DFT results

DFT-r2SCAN predicts that InGaO2 (R-3m) has a density of 7.12 g cm⁻³, a decomposition energy ΔEd (compound minus competing phases) of 49 meV per atom, an atomization energy per atom of 4.37 eV atom⁻¹ and a D(EF) of 0.02 per eV per atom.
DFT-r2SCAN gives ScHfCN (P4/mmm, #123) a net magnetization of 0.00 μB/atom.
DFT-r2SCAN predicts that a (0 1 0)-oriented surface of Gd₇AlNbV₇O₃₂ (Cm, #8) has an E_surf of 0.68 J m-2.
DFT-r2SCAN gives (CO₂)(TeF₆) (R-3, #148) a high-frequency dielectric constant ε∞ (r2SCAN) of 1.95.
DFT-HSE06 gives NaCl-type MgSe a theoretical Eg^dir of 3.61 eV and a theoretical Eg (with SOC) of 2.53 eV. In the lab, MgSe (zinc blende, F-43m) shows a band gap of 4.05 eV (300 K).
r2SCAN+rVV10 predicts that LiGaO2 (Pnma) has a mean atomic volume of 8.5 Å3/atom. Measurements on LiGaO2 (Pna21) find a volume of 10.75 Å³/atom (diffraction).
r2SCAN+U predicts that CaCeAlO₄ (I4mm, #107) (remark: the magnetic order is undecided) has a net magnetization of 0.14 μB/atom.
r2SCAN+rVV10 predicts that SrGe₂ (P6₃mc, #186) has a net magnetization of 0.00 μB/atom.
DFT-HSE06 gives Lu2Pt2O7 (Fd-3m) a theoretical Eg^dir of 3.84 eV and a theoretical Eg (with SOC) of 3.27 eV.
DFT-r2SCAN predicts that Sr₅GdMg₆O₁₁N (P-1, #2) has a mean atomic volume of 13.2 Å3/atom.
DFT-r2SCAN predicts that ordered Ba₀.₇₅Sr₀.₂₅F₂ (I4/mmm, #139) has a net magnetization of 0.00 μB/atom.
DFT-r2SCAN predicts that ordered inverse spinel Mg₂VO₄ (P4₁22, #91) has a net magnetization of 0.14 μB/atom.
DFT-r2SCAN gives Dy5Zr3Ir2Al2 (F-43m) (remark: 4f moments left out) a net magnetization of 0.25 μB/atom.
r2SCAN+rVV10 predicts that a (1 1 0)-oriented surface of SiO₂ (Cmc2₁, #36) has an E_surf of 1.55 J m-2. Experimentally, SiO2 (phase not stated) has a mean surface energy of 0.287 J/m² (surface free energy in vacuo).
the study of a defect (r2SCAN, along one configuration coordinate) predicts that a substitutional arsenic impurity at the selenium site (AsSe) in AgPb₃SiSe₄Br₃ (P6₃, #173) has a Huang-Rhys factor of the defect of 23.6.
r2SCAN+rVV10 predicts that a (1 1 0)-oriented surface of chalcopyrite LiAlTe₂ (against: water) has a semilocal ionization energy of 5.86 eV and a semi-local DFT electron affinity (EA) of 3.33 eV.
DFT-r2SCAN predicts that MgPt7 (Fm-3m) has a shear modulus of elasticity of 72 GPa and a modulus of elasticity of 196 GPa.
DFT-r2SCAN predicts that cubic Laves phase TaCr₂ has a density of 11.56 g cm⁻³, a decomposition energy ΔEd (compound minus competing phases) of 60 meV per atom, an atomization energy per atom of 4.92 eV atom⁻¹ and a D(EF) of 0.82 per eV per atom. When TaCr2 (C14, P63/mmc) is measured, the density is 11.2 g/cm³.
DFT-r2SCAN gives a (0 0 1)-oriented surface of CaTbGe₃ (P2₁/m, #11) a work function of 2.41 eV.
DD-r2SCANH with spin-orbit coupling predicts that NaLa2NS2 (P-3m1) has a theoretical VBM–CBM gap of 2.56 eV.
DFT-r2SCAN predicts that Li₃Y₄Mg₂₉ (P3m1, #156) has a mean atomic volume of 24.1 Å3/atom.
DFT-r2SCAN gives Li₃LaAs₂ (P-3m1, #164) an incompressibility of 54 GPa.
r2SCAN+rVV10 predicts that NaPtGa₂ (P-3m1, #164) has an incompressibility of 55 GPa.
r2SCAN+rVV10 gives Mg₃WN₄ (I-42m, #121) an incompressibility of 135 GPa.